Calculated properties

* Mg2AgZn2Hg (space group C2/m): HISS theoretical band gap 0.0 eV
* ReMoTiS₆ (space group Cm, monoclinic), at 3 GPa: rVV10 theoretical band gap 0.0 eV
* HfO2 (space group Pbcn), on the lattice of TiO2: HSE06 theoretical band gap 6.3 eV [experiment: unstrained HfO2 (phase not stated): band gap = 5.8 eV (approximate)]
* Ag₄FrBr₅ (space group Immm, orthorhombic): HSE06 theoretical band gap 1.9 eV
* AuNb₃ (space group Pm3̄n, cubic), under biaxial strain of +1% in the (110) plane: HSE06 theoretical band gap 0.0 eV [experiment: unstrained AuNb3 (Pm-3n): band gap = 0 eV (a metal, no gap)]
* InGa₃Zn₂O₈ (space group R3̄m, rhombohedral): B1WC theoretical band gap 3.5 eV
* Bi₂TlAl (space group I4̄2d, tetragonal): HSE03 theoretical band gap 0.0 eV
* Al₂BAs₃ (space group I4̄m2, tetragonal), under biaxial strain of +0.75% in the (001) plane: LDA+SOC theoretical band gap 0.6 eV
* HgS (space group R3m, rhombohedral): revPBE0 theoretical band gap 1.1 eV [experiment: HgS (α (cinnabar, hexagonal), P3121): band gap = 2.0 eV]
* Cd₂MgSe₃ (space group P3̄m1, trigonal), same cell size and shape as MgCd₂S₃: r2SCAN theoretical band gap 0.7 eV
* GaScO₃ (space group R3̄c, rhombohedral): HSE06 theoretical band gap 5.7 eV
* NiScAs (space group F4̄3m, cubic), (001) plane strained biaxially by -1.5%, remaining dimensions unchanged: r2SCAN0 theoretical band gap 1.4 eV
* SnBrI3 (space group P21), at 4 GPa: CAM-B3LYP theoretical band gap 4.4 eV
* GaCa₂Ge (space group Amm2, orthorhombic): PBEsol theoretical band gap 0.0 eV
* NaK2Br3 (space group I4/mmm), on the lattice of NaK2Cl3: HSE06 theoretical band gap 5.8 eV
* CuAlGaS3Br (space group Cm), +1.5% shear strain between [001] and [010]: HISS theoretical band gap 3.1 eV